First-principles data

Formula & Symmetry & System & Functional & Remark & Volume per atom [Å^3/atom] & measured \\
\hline
ordered Mg0.8Zn0.2S0.2Se0.8 & No. 1 & -1% strain applied along the [001] axis & r2SCAN & - & 24.6 & - \\
Hg2SO4 & P2/c & -2.4% uniaxial strain along [010] & rev-vdW-DF2 & - & 16.9 & unstrained Hg2SO4 (P2/c): volume 16.59 Å³/atom (295 K, diffraction) \\
VAu & P4/mmm & +1.5% uniaxial strain along [001] & SevenNet-l3i5 (machine-learned potential) & - & 15.8 & - \\
Ru12AlSi3 & No. 123 & - & PBEsol & - & 13.2 & - \\
Pd2Zn3 & No. 164 & - & PBEsol & - & 15.6 & - \\
ε-NbN & - & at a pressure of 3 GPa & PBEsol & - & 10.5 & NbN (Fm-3m) at ambient pressure: volume 10.57 Å³/atom (diffraction) \\
CsErS2 & No. 194 & - & PET-OMat-S (machine-learned potential) & not the ground state & 28.8 & - \\
MgSc2Ir & P4/mmm & - & r2SCAN & - & 20.5 & - \\
Pb2HgSnS4 & No. 166 & - & HSE06 & - & 24.5 & - \\
TlBi2 & No. 191 & - & MACE-MPA-0 (machine-learned potential) & - & 32.3 & - \\
Si6CSn4Ge & P1 & - & PBEsol & - & 22.2 & - \\
ordered Ta0.5Nb0.5I3Br & No. 5 & +1.5% strain applied along the [010] axis & rVV10 & - & 34.8 & - \\